Task: estimate the PBE+D3(BJ) result for orthorhombic LaTe3 (Cmcm, orthorhombic).
Answer: volume 31.1 Å³/atom

Q: What does PBEsol give for FeB-type YNi?
A: The volume is 19.4 Å³/atom.
Measurements on YNi (Pnma) find a volume of 20.34 Å³/atom (diffraction).

Task: estimate the PBE result for an Ag(Cu) center in tetragonal CuZnAl4 (I422, tetragonal) (1 in 4).
Answer: lattice constant a 6.215 Å, lattice constant c 4.990 Å, mean distance from the doped site to its 10 nearest neighbours 2.709 Å and change in volume per atom 2.405 %

Q: What does PBE+D3(BJ) give for a neutral Sb-on-Te antisite (site 3 of 9) in a sheet of Bi2Sb4Te9 (30-atom cell)?
A: The work function is 5.01 eV.

Task: estimate the PBEsol+U result for the (001) surface of rutile MnF2 (P42/mnm) (5.0 Å film) (remark: not the ground state).
Answer: surface energy 0.92 J/m2

Q: What does PBE give for the (110) face of tetragonal ScInN2 (P4/mmm, tetragonal) (6.8 Å film)?
A: The work function is 3.66 eV.

Q: What does PBEsol give for monoclinic Ti3Zr3N4 (Cm, monoclinic)?
A: The volume is 12.7 Å³/atom.

Task: estimate the r2SCAN result for a C(N) center (site 2 of 2) in trigonal MoN (P31c, trigonal) (1 in 16).
Answer: substitution energy 1.08 eV

Q: What does PBEsol give for the (010) face of monoclinic Ga3AlAs2P2 (Cm, monoclinic) (5.9 Å film)?
A: The surface energy is 0.86 J/m2.

Task: estimate the vdW-DF result for cubic Mn8Ru4SiGe3 (P-43m, cubic) (remark: doubtful).
Answer: density of states within about 0.4 eV of the Fermi level 0.500 states/eV per atom and largest spin moment on one atom 2.700 μB

Q: What does rVV10 give for the (100) face of orthorhombic SnSi3 (Pmn21, orthorhombic) (8.1 Å film, hydrogen-capped)?
A: The calculated smallest direct gap is 1.182 eV.

Task: estimate the r2SCAN result for orthorhombic HfZr3Ga2 (Fmm2, orthorhombic).
Answer: formation energy -0.52 eV/atom

Q: What does PET-MAD-S 1.6+D3(BJ) (machine-learned potential) give for the (11-20) face of rhombohedral YAlO3 (R-3c, rhombohedral) (10.6 Å film)?
A: The surface energy is 1.81 J/m2.

Q: What does PBE+D3(BJ) give for a Sb(Sn) center in 2H-SnS2 (P-3m1, trigonal) (1 in 9) (remark: doubtful)?
A: The net spin moment of the cell is 0.480 μB and the largest spin moment on one atom is 0.065 μB.

Task: estimate the PBE result for a N(O) center (next to 2 Si) in orthorhombic TiSi2O6 (C222, orthorhombic) (16.7% N).
Answer: net spin moment of the cell 1 μB and largest spin moment on one atom 0.279 μB

Q: What does r2SCAN give for a C(N) center (site 3 of 4) in monoclinic Sc5Al2N7 (C2/m, monoclinic) (7.14% C)?
A: The lattice constant a is 10.30 Å, the lattice constant b is 3.105 Å, the lattice constant c is 9.419 Å, the mean distance from the doped site to its 6 nearest neighbours is 2.208 Å and the change in volume per atom is 0.846 %.